We ran r²SCAN on Fe1 Ta1 (Pm-3m) and found that its Poisson's ratio (Hill average) is 0.322, its longitudinal speed of sound in a polycrystal is 4.817 km/s, its transverse speed of sound in a polycrystal is 2.470 km/s and its elastic Debye temperature is 338.0 K. When a (0001)-oriented film of Ag2 Cu1 (~13 Å thick ({111} of the parent cubic lattice)) is calculated with GGA-PBEsol, the density of states within about 0.2 eV of the Fermi level is 0.283 states/eV per atom. When Li3 P1 S4 (I-42m) is calculated with GGA-PBE, the formation energy is -0.9 eV per atom. When an Al-on-Pb substitution (8-fold site) in α-Pb3V2O8 (1/6 substitution) is calculated with HSE06, the calculated widest gap near the Fermi level is 2.481 eV, the calculated gap between filled and empty levels is 0.000 eV, the net spin moment of the cell is 1 μB and the largest spin moment on one atom is 0.504 μB. When the monoclinic ZrO2 (001) surface (P2_1/c) (7.8 Å thick film) is calculated with rigid-ion Morse (force field), the surface energy is 2.5 J/m². Experiment gives ZrO2 (monoclinic, P21/c) a mean surface energy of 1.9 J/m² (surface enthalpy, derived from experimental data). When zinc-blende BN is calculated with r²SCAN (remark: doubtful: it includes the strain energy of another functional's geometry), the formation energy is -1.4 eV per atom. In the lab, it shows a formation enthalpy of -266.9 kJ/mol (powder, 298.15 K, fluorine bomb calorimetry). We ran PBE+D3 on S1 Se1 Te2 Zn4 (P-42m) and found that its volume is 24 Å³ per atom. We ran HSE06 on the (11-20) surface of Al2PAs (R3m) (13.9 Å film) and found that its calculated band gap is 1.6 eV. When Ni1 Pt1 Si2 Ti2 (Pmc2_1) is calculated with GGA-PBE, the lattice constant a is 3.730 Å, the lattice constant b is 7.229 Å, the lattice constant c is 6.277 Å, the density is 7.962 g/cm³, the mean distance to the nearest neighbour is 2.434 Å and the shortest distance between two atoms is 2.312 Å. We ran GGA-PBEsol on the K2NiF4-type Ba2RuO4 (001) surface (I4/mmm) (20.0 Å thick film) and found that its work function is 2.1 eV. When a (10-10)-oriented film of N3 Nb2 Ta1 (film thickness ca. 7 Å, Miller–Bravais indices {11-20} in the hexagonal parent, P substitution at the outermost N positions) is calculated with GGA-PBE, the mean distance to the nearest neighbour is 2.265 Å, the height between the outermost atoms is 7.218 Å and the distance from a replaced site to the nearest atom of the rest of the film is 2.496 Å. When Au2 Ca2 Pb1 (P4/mbm) is calculated with LDA, the density of states within about 0.2 eV of the Fermi level is 0.396 states/eV per atom. We ran LDA on the (001) surface of rock-salt ZrN (Fm-3m) (9.2 Å film) and found that its density of states within about 0.2 eV of the Fermi level is 0.442 states/eV per atom. We ran HSE06@PBE on an atomically thin sheet of S3 Sb4 Se3 (Pmn2_1) (2-layer slab) and found that its ionization potential is 5.5 eV. We ran GGA-PBE on epsilon-Ti2N (remark: doubtful: it includes the strain energy of another functional's geometry) and found that its formation energy is -1.4 eV per atom. Measurements on Ti2N (P42/mnm) find a formation enthalpy of -397.4 kJ/mol (handbook value quoted as experimental). When Ge1 Li4 O10 Si3 (P1) is calculated with LDA, the volume is 11 Å³ per atom. When the neutral Al vacancy (site 3 of 3) in Al3 As1 Ga1 P3 (Pmm2) (32 atoms per supercell, pure elements as reference) is calculated with GGA-PBE (remark: doubtful: the cell, or its vacuum, may be too small for this result), the formation energy is 4.2 eV. We ran PBE+D3(BJ)+SOC on Al3 As4 B2 Ga1 P2 (Cm) (remark: doubtful: it includes the strain energy of another functional's geometry) and found that its formation energy is -0.2 eV per atom. When Cd2 Mg3 O5 (Immm) is calculated with GGA-PBEsol, the calculated band gap is 1.4 eV. We ran GGA-PBE on the (110) surface of MnCo2Pd (P4mm) (7.8 Å film) and found that its surface energy is 1.9 J/m². We ran GGA-PBEsol on Ga2 N1 P1 (P-4m2) and found that its density is 4.981 g/cm³, its mean distance to the nearest neighbour is 2.099 Å, its mean distance from P to its 4 nearest neighbours is 2.283 Å and its mean distance from N to its 4 nearest neighbours is 2.038 Å. We ran GGA-PBE on neutral O at an interstitial site in C3 Hf1 Ti2 (P-3m1) (24 atoms per supercell, pure elements as reference) and found that its formation energy is 1.4 eV. When the Fe1 Ni2 (110) surface (Pmmm) (8.1 Å thick film) is calculated with GGA-PBEsol, the surface energy is 2.4 J/m². We ran GGA-PBE on the FeB-type TiSi (001) surface (7.4 Å thick film) and found that its work function is 4.1 eV. We ran GGA-PBEsol on an atomically thin sheet of Bi1 Sb1 Se2 Te1 (remark: doubtful) and found that its ionization potential is 5.6 eV. We ran r²SCAN on the (001) surface of InAs (Pa-3) (11.1 Å film) and found that its ionization potential is 5.0 eV. Experiment gives InAs (F-43m) an ionisation energy of 5.3 eV (photoemission threshold). We ran GGA-PBE on Al3 In1 N2 P2 (Pm) and found that its lattice constant a is 5.907 Å, its lattice constant b is 3.584 Å, its lattice constant c is 6.284 Å, its density is 3.567 g/cm³, its mean distance to the nearest neighbour is 2.049 Å and its β of the conventional cell is 90.14 °. We ran PBE0@PBE on the (100) surface of SnGeO4 (P-421m) (4.6 Å film) and found that its ionization potential is 10.2 eV. We ran GGA-PBE on the (101) surface of φ-AgIn2 (I4/mcm) (11.1 Å film) and found that its mean distance to the nearest neighbour is 2.922 Å, its distance between the film's outermost nuclei is 9.831 Å and its shortest distance between two atoms is 2.884 Å. When CsRbNa2Be2F8 (P3) is calculated with PBEsol+D3(BJ), the volume is 17 Å³ per atom. We ran PET-OMat-S (machine-learned potential) on the C2 Cr1 Ti1 (11-20) surface (R-3m) (8.8 Å thick film) and found that its surface energy is 2.5 J/m². When a W-on-Zr substitution in Hf1 N3 V1 Zr1 (P3m1) (1/4 substitution) is calculated with GGA-PBEsol (remark: doubtful: the cells may differ in a second way, such as a distortion that only some of them made, so their differences needn't come from the stated change), the density of states within about 0.4 eV of the Fermi level is 0.377 states/eV per atom.